Computed values

| crystal | symmetry | system | theory | remark | result | measured |
|---|---|---|---|---|---|---|
| InSc2BN4 | Cm | +0.75% biaxial strain in the (010) plane | PBEsol | without LO-TO splitting | top zone-centre optical mode 1000 cm^-1 | - |
| MgCu2TiO4 | C2/m | - | PBE | - | electron effective mass m* 0.82 mₑ | - |
| Ni3Sn2Bi2 | Cm | +1% uniaxial strain along [100] | r2SCAN | - | DOS within ~0.2 eV of EF 0.486 states/eV per atom | - |
| NbMoAl6 | P4/mmm | at 16 GPa | SevenNet-0 (machine-learned potential) | - | cell volume per atom 14 Å³ per atom | - |
| Sn2Si4CGe5 | P1 | +1.5% shear strain between [001] and [010] | r2SCAN | - | mean nearest-neighbour (NN) spacing 2.271 Å; distance from tin to the closest atom in its first coordination shell 2.360 Å; maximum distance from Sn to its first-shell neighbors 2.570 Å | - |
| Cd5Zn2SSe6 | R3m | - | PBEsol | - | electron effective mass m* 0.07 mₑ | - |
| PbWO5 | Pc | - | HSE06@PBE | - | calculated minimum direct band gap 2.052 eV | - |
| PtNiSi | F-43m | - | PBEsol | - | cell volume per atom 14 Å³ per atom | - |
| CaCo2Ge2 | I4/mmm | - | PBE | - | DOS within ~0.2 eV of EF 0.472 states/eV per atom | - |
| CaMnAsBi | I4/mmm | +4.5% biaxial strain in the (001) plane, other dimensions held | HSE03 | doubtful: the step to a band edge, which was taken from another method's bands, may not hold here | calculated Eg 0.5 eV | - |
| rock-salt HgTe | Fm-3m | - | PBEsol | - | compression modulus 60 GPa | HgTe (zincblende, F-43m): bulk modulus = 42.3 GPa |
| TaMoS2Se2 | P-6m2 | - | LDA | doubtful: it includes the strain energy of another functional's geometry | E_f -0.9 eV atom⁻¹ | - |
| HfZrN2 | P4/mmm | - | PBE | - | E_f -1.8 eV atom⁻¹ | - |
| VTaSe4 | P-6m2 | +1.6% biaxial strain in the (0001) plane | PBE+D3(BJ) | - | DOS within ~0.2 eV of EF 0.643 states/eV per atom; spin polarization near EF -24.43 %; maximum local spin moment 0.873 μB; strain-induced change in total energy 5.857 meV per atom; average in-plane stress (σxx + σyy)/2 (tensile > 0) 3.050 GPa | - |
| L12 Ni3Ge | Pm-3m | - | r2SCAN | - | mean carrier speed at the Fermi energy 1.697 10⁵ m/s | - |
| YInAlN3 | C2/m | on the lattice of ScInAlN3 | PBEsol | - | mean nearest-neighbour (NN) spacing 2.150 Å; average Y-site bond length (6 nearest neighbors) 2.281 Å | - |
| Ga3LuO6 | Cm | - | PBE | - | E_f -2.2 eV atom⁻¹ | - |
| MnVO3 | R3c | - | rev-vdW-DF2 | - | DOS within ~0.2 eV of EF 0.761 states/eV per atom; spin polarization near EF 13.75 %; maximum local spin moment 3.773 μB | - |
| TaSiCSn | Pmm2 | at 2.5 GPa | PBE | - | cell volume per atom 17 Å³ per atom | - |
| NaCl-type AlP | - | - | optB88-vdW | - | cell volume per atom 16 Å³ per atom | - |
| CdHgZn2Te4 | R3m | +1.5% biaxial strain in the (0001) plane | PBEsol | - | cell volume per atom 32 Å³ per atom | - |
| Hf2TaC3 | C2/m | C2/m order with 44% unlike pairs | PBEsol | - | cell volume per atom 12 Å³ per atom | - |
| BaSrTi2O6 | I4mm | +2% biaxial strain in the (100) plane | PBEsol | - | calculated minimum direct band gap 1.764 eV | BaSrTi2O6 (alloy, Pm-3m): smallest direct gap = 3.96 eV (film, optical transmittance) |
| KLiSbNbO6 | R3 | - | PBE | - | electron effective mass m* 0.49 mₑ | - |